Simulation summary

TaCo2B2 (space group Fmmm)
functional: PET-OMat-S (machine-learned potential)
mean atomic volume: 10 A^3/atom

fluorite-type CoSi2, ε_biax = +3% in the (110) plane
functional: GGA-PBEsol
mean atomic volume: 13 A^3/atom
measured: unstrained CoSi2 (Fm-3m): volume 12.87 Å³/atom (diffraction)